According to DD-RSH-CAM, delafossite AgAlO2 [R-3m, rhombohedral] has a computed width of the largest electronic gap close to E_F of 3.567 eV and a computed highest occupied to lowest unoccupied eigenvalue gap of 3.567 eV. As measured, it has a band gap of 3.2 eV (3-layer polytype, powder, diffuse reflectance). According to PBEsol+D3(BJ), silicon-site antimony in MgLa2SiO6 [R-3, rhombohedral] (1 out of 4) has a computed width of the largest electronic gap close to E_F of 3.939 eV and a computed highest occupied to lowest unoccupied eigenvalue gap of 0.000 eV. According to hybrid DFT (HSE06), Pb6Sn2Se2AsTe5 [R3m] (middle pair) has a computed width of the largest electronic gap close to E_F of 0.535 eV and a computed highest occupied to lowest unoccupied eigenvalue gap of 0.000 eV. According to hybrid DFT (HSE06), stannite Cu2HgSiTe4 [I-42m] has a computed width of the largest electronic gap close to E_F of 0.822 eV and a computed highest occupied to lowest unoccupied eigenvalue gap of 0.822 eV. According to hybrid DFT (HSE06), Ir substituting for Mg in karrooite (MgTi2O5) [Cmcm] (1 in 6) (remark: doubtful) has a computed width of the largest electronic gap close to E_F of 1.992 eV, a net spin magnetization integrated over the cell of 0.000 Bohr magnetons and a largest local magnetic moment (spin contribution) of 0.000 Bohr magnetons. Experimentally, undoped MgTi2O5 (Cmcm) has a band gap of 3.6 eV (298 K). According to DD-PBE0, Cl substituting for O (site 1 of 3) in B-V2O5 [C2/c] (3.33% Cl) has a computed width of the largest electronic gap close to E_F of 1.506 eV and a largest local magnetic moment (spin contribution) of 0.462 Bohr magnetons. When undoped V2O5 (Pmmn) is measured, the band gap is 2.1 eV. According to hybrid DFT (HSE06), Rh substituting for Si in Lu2Si2O7 [C2/m] (16.7% Rh) has a computed width of the largest electronic gap close to E_F of 2.588 eV, a computed highest occupied to lowest unoccupied eigenvalue gap of 2.588 eV, a net spin magnetization integrated over the cell of 1 Bohr magnetons and a largest local magnetic moment (spin contribution) of 0.519 Bohr magnetons. In experiments on undoped Lu2Si2O7 (C2/m), the optical gap is 7.15 eV (10 K, exciton peak in synchrotron VUV luminescence excitation). According to hybrid DFT (HSE06), Ga3Al2P3Sb2 [Cm, monoclinic] has a computed width of the largest electronic gap close to E_F of 0.973 eV and a computed highest occupied to lowest unoccupied eigenvalue gap of 0.973 eV. According to DFT (LDA), the neutral aluminum vacancy (site 2 of 2) in Al2AsSb [Pmc21, orthorhombic] (64-atom supercell) has a computed width of the largest electronic gap close to E_F of 0.543 eV and a computed highest occupied to lowest unoccupied eigenvalue gap of 0.000 eV. According to DSH, a neutral mercury-on-tellurium antisite in KNaHgTe2 [I-4m2, tetragonal] (25-atom supercell) has a computed width of the largest electronic gap close to E_F of 1.376 eV and a computed highest occupied to lowest unoccupied eigenvalue gap of 1.376 eV. At the DFT (PBEsol) level, antimony-site tellurium in Cs2AuSb [Cmcm, orthorhombic] (1 out of 8) shows a computed width of the largest electronic gap close to E_F of 0.837 eV and a computed highest occupied to lowest unoccupied eigenvalue gap of 0.000 eV. According to DFT (PBEsol), oxygen-site hydrogen (4-fold site) in monoclinic GdNbO4 (12.5% H substitution) has a computed width of the largest electronic gap close to E_F of 2.889 eV and a computed highest occupied to lowest unoccupied eigenvalue gap of 0.047 eV. Experiment gives undoped GdNbO4 (monoclinic fergusonite, C2/c) a band gap of 4.93 eV (powder, UV-vis diffuse reflectance). According to hybrid DFT (HSE06), Cs substituting for Ba in Ruddlesden-Popper Ba2ZrO4 [I4/mmm] (1 in 10) has a computed width of the largest electronic gap close to E_F of 4.187 eV, a computed highest occupied to lowest unoccupied eigenvalue gap of 0.248 eV and a largest local magnetic moment (spin contribution) of 0.495 Bohr magnetons. According to GW (G0W0@r2SCAN), pyrite PtN2 has a computed width of the largest electronic gap close to E_F of 2.146 eV and a computed highest occupied to lowest unoccupied eigenvalue gap of 2.146 eV. At the DFT (PBEsol) level, a neutral mercury-on-sulfur antisite (next to 2 Hg and 4 Mg) in Mg3HgS4 [Cmmm, orthorhombic] (32-atom supercell) shows a computed width of the largest electronic gap close to E_F of 0.357 eV and a computed highest occupied to lowest unoccupied eigenvalue gap of 0.000 eV. At the hybrid DFT (HSE06) level, the neutral helium interstitial in KAgRuF6 [P312, trigonal] (27-atom supercell) (remark: doubtful: the cells may differ in a second way, such as a distortion that only some of them made, so their differences needn't come from the stated change) shows a computed width of the largest electronic gap close to E_F of 2.422 eV, a computed highest occupied to lowest unoccupied eigenvalue gap of 2.422 eV and a largest local magnetic moment (spin contribution) of 1.372 Bohr magnetons. According to DFT (PBEsol), a neutral aluminum-on-gallium antisite in GaAlSSe2 [Cc, monoclinic] (30-atom supercell) has a computed width of the largest electronic gap close to E_F of 2.118 eV and a computed highest occupied to lowest unoccupied eigenvalue gap of 2.118 eV. According to DFT (r2SCAN), Br substituting for I in KICl2 [R-3m] (1 in 7) has a computed width of the largest electronic gap close to E_F of 2.296 eV and a computed highest occupied to lowest unoccupied eigenvalue gap of 2.296 eV. At the HISS level, ScTl2InBr6 [R3, rhombohedral] shows a computed width of the largest electronic gap close to E_F of 3.826 eV and a computed highest occupied to lowest unoccupied eigenvalue gap of 3.826 eV. At the vdW-DF-C09 level, rubidium-site potassium in Cs3RbHg2Sn2 [Pm, monoclinic] (1 out of 4) shows a computed width of the largest electronic gap close to E_F of 0.426 eV and a computed highest occupied to lowest unoccupied eigenvalue gap of 0.426 eV. At the hybrid DFT (HSE06) level, In5AlP4As2 [Pm, monoclinic] shows a computed width of the largest electronic gap close to E_F of 1.333 eV and a computed highest occupied to lowest unoccupied eigenvalue gap of 1.333 eV. At the hybrid DFT (HSE06) level, Ga substituting for Mg in Mg3N2 [Ia-3] (1 in 24) shows a computed width of the largest electronic gap close to E_F of 2.447 eV and a computed highest occupied to lowest unoccupied eigenvalue gap of 0.000 eV. Measurements on undoped Mg3N2 (Ia-3) find a band gap of 2.8 eV. According to DFT (PBEsol), Cd2Hg2ZnS5 [Cm, monoclinic] has a computed width of the largest electronic gap close to E_F of 0.423 eV and a computed highest occupied to lowest unoccupied eigenvalue gap of 0.423 eV. According to DD-RSH-CAM, In4Se3S [P-6m2] has a computed width of the largest electronic gap close to E_F of 1.483 eV and a computed highest occupied to lowest unoccupied eigenvalue gap of 1.483 eV.